| Formula | Symmetry | System | Method | Remark | Result | experiment |
|---|---|---|---|---|---|---|
| NiCd4 | I4/mmm | - | WC | - | theoretical bandgap 0.00 eV | - |
| CaRe<sub>2</sub>PAs | P3m1, No. 156 | P = 4 GPa | r2SCAN meta-GGA | - | theoretical bandgap 0.00 eV | - |
| 3R-CuInO<sub>2</sub> | - | -3% strain applied along the [0001] axis | DFT (PBE) | without LO-TO splitting | top zone-centre optical mode 657 cm^-1 | unstrained CuInO2 (3-layer polytype, R-3m): highest zone-centre phonon = 678 cm⁻¹ (powder, Raman) |
| LiTaN<sub>2</sub> | R-3m, No. 166 | - | DFT (PBE) | - | electron band mass 0.68 m_0 | - |
| Li<sub>2</sub>TaPO<sub>6</sub> | R-3, No. 148 | - | SevenNet-0 (machine-learned potential) | - | elastic stiffness constant C<sub>44</sub> 139.6 GPa; Poisson's ratio from the Hill-averaged bulk and shear moduli 0.256; polycrystalline longitudinal sound velocity 7.702 km s⁻¹; aggregate shear-wave velocity V<sub>S</sub> 4.408 km s⁻¹; Debye temperature Θ<sub>D</sub> from the average sound velocity 698.2 K | - |
| CoPd | Pm-3m | - | PW91 | - | total magnetic moment per atom 1.11 μB/atom | CoPd (alloy, Fm-3m): saturation moment per atom = 1.165 μB (magnetic induction) |
| Sn3SeTe2 | I4/mmm | +3.6% shear strain between [001] and [100] | DFT (PBE) | - | energy difference ΔE with respect to the unstrained lattice 2.185 meV per atom; stress in shear 0.606 GPa | - |
| TeMoS<sub>6</sub> | P4/mmm, No. 123 | - | r2SCAN+rVV10 | - | theoretical bandgap 0.00 eV | - |
| PbV2O6 | Pnma | +1.2% shear strain between [001] and [010] | DFT (PBEsol) | - | mean nearest-neighbour (NN) spacing 1.805 Å; shortest center-to-vertex distance in the O coordination polyhedron 1.615 Å; distance from oxygen to the furthest atom in its first coordination sphere 2.042 Å | - |
| Nb<sub>4</sub>CrCN<sub>4</sub> | R3m, No. 160 | - | r2SCAN+rVV10 | - | formation enthalpy -1.03 eV per atom | - |
| Zn5HgTe6 | P3m1 | - | Stillinger-Weber (force field) | - | lowest optical-branch frequency at the BZ center (negative for an imaginary mode) 23.77 cm^-1 | - |
| LuSc2N3 | P-3m1 | - | PET-OMat-S (machine-learned potential) | - | bulk modulus K 186 GPa | - |
| NiAuPb<sub>4</sub> | I422, No. 97 | - | DFT (PBE) | - | theoretical bandgap 0.00 eV | - |
| MoReS<sub>3</sub>Se | Pmm2, No. 25 | - | rev-vdW-DF2 | - | a 3.160 Å; b-axis lattice constant 12.50 Å; cell parameter along the c axis 5.531 Å; density 6.951 g cm⁻³; mean nearest-neighbour (NN) spacing 2.423 Å; shortest center-to-vertex distance in the Se coordination polyhedron 2.544 Å | - |
| La<sub>2</sub>TiAl<sub>3</sub>O<sub>9</sub> | Cmmm, No. 65 | - | AM05 | - | total magnetic moment per atom 0.07 μB/atom | - |
| PtZnGe<sub>2</sub> | P-3m1, No. 164 | - | DFT (PBE) | - | Debye temperature Θ<sub>D</sub> from the average sound velocity 214.6 K | - |